Computed values

compound	symmetry	case	experiment	theory	remark	theoretical smallest direct gap [eV]
AcN (actinium mononitride)	P6<sub>3</sub>mc, no. 186	(10-10) slab, 7.3 Å film	-	GGA-PBEsol	-	0.551
ordered SrSe<sub>0.5</sub>S<sub>0.5</sub>(110) surface	P4/mmm, no. 123	6.2 Å film	-	HSE06@PBE	-	3.684
As<sub>2</sub>Se<sub>3</sub> (diarsenic triselenide)	C2/m, no. 12	free-standing 2D crystal, 2 layers	bulk As2Se3 (phase not stated): smallest direct gap = 2.0 eV (single crystal, 300 K, optical absorption)	PBE+D3(BJ)	-	0.792
ordered Cd<sub>0.5</sub>Hg<sub>0.5</sub>S	R3m, no. 160	-	-	HSE06@PBE	-	1.085
rutile zinc(II) fluoride(001) surface	-	6.3 Å film	bulk ZnF2 (P42/mnm): band gap = 7.0 eV	HSE06@PBE	-	6.419
2H-tungsten(IV) telluride	-	free-standing 2D crystal, 3 layers	-	vdW-DF-cx	-	1.106
NaCl-type calcium monoselenide	-	-	smallest direct gap = 4.9 eV (at an unstated temperature)	HSE	-	4.094
24H-cadmium diiodide	P3m1, no. 156	free-standing 2D crystal, 2 layers	CdI2 (P63mc): smallest direct gap = 3.8 eV (at an unstated temperature, by optical reflectivity, on a single crystal)	optB88-vdW	-	2.664
CuPt-type In<sub>0.5</sub>Ga<sub>0.5</sub>P	-	-	band gap = 1.85 eV (CuPt-ordered, 298 K, ordered alloy, smallest gap observed)	HSE06@PBE	-	1.222
B3 magnesium monoxide(110) surface	-	6.4 Å film	bulk MgO (Fm-3m): band gap = 7.7 eV (approximate)	HSE06@PBE	-	4.793
KCl (muriate of potash)	-	film, in (110) orientation,, about 9 Å thick	-	HSE06@PBE	-	5.689
ordered Sn<sub>0.5</sub>Si<sub>0.5</sub>O<sub>2</sub>(001) surface	P-42<sub>1</sub>m, no. 113	11.9 Å film	-	GGA-PBEsol	doubtful: the gap is so narrow that the bands may be crossed or inverted	0.097
YAlO<sub>3</sub> (yttrium monoaluminate)	R-3c, no. 167	-	-	HSE06@PBE	-	7.008
Cs<sub>2</sub>O (dicesium oxide)	R-3m, no. 166	(11-20) slab, 10.7 Å film	bulk Cs2O (R-3m): smallest direct gap = 2.2 eV (powder, 4.2 K, optical absorption)	AM05	-	0.991
MgZnSe2	R3m	(11-20) surface, 12.2 Å film	-	LDA	-	1.948
sinoite (disilicon dinitride oxide)	-	(010) slab, 11.0 Å film	-	HSE	-	4.741
B-ditantalum pentoxide(001) surface	-	5.4 Å film	bulk Ta2O5 (Amm2): band gap = 4.0 eV (powder, diffuse reflectance)	r²SCAN	-	3.231
rock salt caesium fluoride(110) surface	Fm-3m, no. 225	10.5 Å film	-	HSE06@PBE	-	6.202
KI	Fm-3m	-	band gap = 6.0 eV (rocksalt)	HSE06@PBE	-	4.934
cubic sodium monosulfide(111) surface	-	3.8 Å film	-	HSE03	-	2.950
PbBr<sub>2</sub> (plumbous bromide)	P3m1, no. 156	free-standing 2D crystal, 4 layers	bulk PbBr2 (Pnma): band gap = 4.23 eV (from exciton spectrum)	rVV10	-	2.322
BiSrBaCl(110) surface	P4/mmm, no. 123	13.2 Å film	-	HSE	-	0.838
ZrO2	P42/nmc	-	ZrO2 (tetragonal, P42/nmc): smallest direct gap = 5.87 eV (film, nanostructure, 5 nm layers in Al2O3 nanolaminate, Al2O3 absorption subtracted, optical transmission and reflection)	LDA	-	3.908
WS2	P63/mmc	sheet, 2 layers	bulk WS2 (P63/mmc): smallest direct gap = 1.97 eV (spectroscopic ellipsometry)	r²SCAN	-	2.014